| crystal | symmetry | system | method | remark | atomic volume [Å3/atom] | experiment |
|---|---|---|---|---|---|---|
| α-PbO2-type ZnF2 | - | - | DFT (PBEsol) | - | 11 | ZnF2 (P42/mnm): volume = 11.56 Å³/atom (293 K, diffraction) |
| HfZrGe2 | Pmmn, orthorhombic | - | DFT (PBE) | - | 19 | - |
| AuPd2 | Cmcm, orthorhombic | pressure: 8 GPa | PET-MAD-S 1.6 (machine-learned potential) | - | 15 | - |
| NiTi3Si4 | Pm, monoclinic | - | DFT (PBEsol) | - | 14 | - |
| Ga2BAl3N6 | P31m | +2% biaxial strain in the (0001) plane | DFT (PBEsol) | - | 10 | - |
| AlSc2N3 | R3, rhombohedral | - | r2SCAN meta-GGA | - | 12 | - |
| TiTaAl6 | Cmmm | - | SCAN | - | 16 | - |
| LuLaO3 | P3m1, trigonal | - | DFT (PBE) | - | 15 | - |
| Al2AsSb | R3m | +1% biaxial strain in the (0001) plane | PET-OMat-S+D3(BJ) (machine-learned potential) | - | 26 | - |
| C3Si | P-4m2 | - | SevenNet-0 (machine-learned potential) | doubtful: it relaxed to a cell whose proportions differ from the given one's by over 8% | 8 | - |
| Ga2In4As3Sb3 | Amm2, orthorhombic | pressure: 1.5 GPa | PBE+D4 | - | 24 | - |
| PtFeMn | P3m1, trigonal | - | DFT-LDA | - | 12 | - |